{"formula": "CsMnI3", "sg": "P63/mmc", "xc": "DFT (PBE)", "largest local magnetic moment (spin contribution) [Bohr magnetons]": 4.325, "experimental value": "ordered moment 3.7 μB (powder, for Mn, neutron diffraction)"}